A Li<sub>i</sub><sup>0</sup> center in indium gallium aluminum phosphide (In<sub>2</sub>Ga<sub>2</sub>AlP<sub>5</sub>) (space group Cm) (30-atom simulation cell) was studied in DFT (PBEsol), where its calculated largest gap near E<sub>F</sub> equals 0.828 eV and its calculated energy gap between occupied and unoccupied states equals 0.000 eV.

Within DFT (r2SCAN), an In<sub>Mg</sub> center (site 1 of 2) in magnesium zinc oxide (Mg<sub>3</sub>Zn<sub>2</sub>O<sub>5</sub>) (space group I4/mmm) (site fraction 1/15) is found to have a unit cell dimension a of 3.009 angstrom, a cell length c of 21.52 angstrom, an average bond length at the dopant site (6 nearest neighbors) of 2.179 angstrom and a relative change in volume per atom of 2.803 %.

Within DFT (PBEsol), tungsten carbide (space group P6<sub>3</sub>/mmc) is found to have a DOS near E<sub>F</sub> (about ±0.2 eV) of 0.277 states/eV per atom.

zirconium gold selenide (Zr<sub>2</sub>AuSe<sub>4</sub>) (space group Fd-3m) was studied in GFN1-xTB (tight binding), where its bulk elastic modulus equals 75 GPa.

Within DFT-LDA, zinc blende indium bismuthide(110) (film thickness 7.1 Å) is found to have a surface formation energy of 0.43 J m-2.

Within SCAN, scandium indium oxide (ScInO<sub>3</sub>) (space group R-3) (remark: doubtful: it includes the strain energy of another functional's geometry) is found to have a formation enthalpy of -2.87 eV/atom.

An atomically thin sheet of lead tetrafluoride (space group I4/mmm) (3-layer stack) was studied in r2SCAN+D3(BJ) (remark: doubtful), where its directionally averaged hole effective mass (harmonic mean) equals 8.243 m_0.

intermetallic RuAl<sub>2</sub>(10-10) (space group P-3m1) (film thickness 9.9 Å) was studied in DFT (PBEsol), where its average nearest-neighbour interatomic distance equals 2.494 angstrom, its film thickness measured between the outermost atomic centers equals 8.804 angstrom and its closest atom–atom distance equals 2.459 angstrom.

Within MACE-MPA-0 (machine-learned potential), the (001) surface of Hf2TiN3 (space group Immm) (9.4 Å film) is found to have a surface formation energy of 2.46 J m-2.

Within DFT (r2SCAN), Li8Se3SO16 (space group P1) is found to have an effective mass of electrons of 0.83 m_0.

MnP-type iridium monosilicide (space group Pnma) was studied in DFT (PBEsol), where its formation enthalpy equals -0.71 eV/atom. Experimentally, IrSi (Pnma) has a formation enthalpy of -128.8 kJ/mol (powder, high-temperature direct synthesis calorimetry).

Within rev-vdW-DF2, MoWGe<sub>2</sub>Si<sub>2</sub> (space group P4mm) is found to have a DOS near E<sub>F</sub> (about ±0.4 eV) of 0.189 states/eV per atom.

Within DFT (PBE), intermetallic MgTiAgTl(110) (space group F-43m) (film thickness 4.8 Å) is found to have an electron work function of 3.96 eV.

A (11-20)-oriented surface of magnesium zinc oxide (MgZnO<sub>2</sub>) (space group P3m1) (film thickness 6.5 Å) was studied in HSE06@PBE, where its ionization potential equals 7.27 eV.

Within HSE06@PBE, a (010)-oriented surface of gallium aluminum nitride (GaAl<sub>3</sub>N<sub>4</sub>) (space group Cm) (film thickness 7.8 Å) is found to have a calculated E<sub>g</sub>^dir of 3.739 eV. When Al0.75Ga0.25N (alloy, wurtzite, P63mc) is measured, the band gap is 5.25 eV (film, 300 K, deep-UV photoluminescence).

Zn<sub>2</sub>SSe(11-20) (space group R3m) (film thickness 5.8 Å) was studied in PBE+D3(BJ), where its E<sub>vac</sub> − E<sub>CBM</sub> equals 3.60 eV.

Within DFT-LDA, intermetallic Mg<sub>3</sub>Lu(111) (space group Pm-3m) (film thickness 10.4 Å) is found to have a DOS near E<sub>F</sub> (about ±0.2 eV) of 0.810 states/eV per atom.

D023 zirconium trialuminide(100) (film thickness 4.0 Å) was studied in DFT (r2SCAN) (remark: doubtful), where its DOS near E<sub>F</sub> (about ±0.2 eV) equals 0.574 states/eV per atom.

Within DFT (PBEsol), sodium chromium disulfide(11-20) (space group P-3m1) (film thickness 3.5 Å) is found to have a magnetic moment per atom of 0.75 μB/atom.

Within vdW-DF-cx, the (110) surface of rock-salt TaC (space group Fm-3m) (11.1 Å film) (remark: doubtful: it includes the strain energy of another functional's geometry) is found to have a surface formation energy of 3.82 J m-2. Experimentally, TaC (phase not stated) has a mean surface energy of 1.29 J/m² (1373 K).

An As<sub>Ga</sub><sup>0</sup> center (next to 4 As) in Ga<sub>2</sub>In<sub>2</sub>As<sub>3</sub>Sb (space group Pm) (32-atom simulation cell) was studied in DFT (r2SCAN), where its mean radial displacement of the defect's first coordination shell (positive outward) equals 0.131 angstrom and its displacement d<sub>max</sub> of the most displaced host atom equals 0.183 angstrom.

Within DFT (PBEsol), monoclinic hafnium oxide(001) (space group P2<sub>1</sub>/c) (film thickness 10.3 Å) is found to have an E<sub>vac</sub> − E<sub>CBM</sub> of 3.37 eV. Experimentally, HfO2 (phase not stated) has an electron affinity of 2.7 eV.

Within DFT (PBEsol), the (110) surface of Co2FeAl (space group P4/mmm) (6.1 Å film) (remark: doubtful: it includes the strain energy of another functional's geometry) is found to have a surface formation energy of 2.71 J m-2.

HfTiN (space group Cmmm) was studied in DFT (PBEsol), where its unit cell dimension a equals 6.957 angstrom, its lattice parameter b equals 7.474 angstrom and its cell length c equals 3.119 angstrom.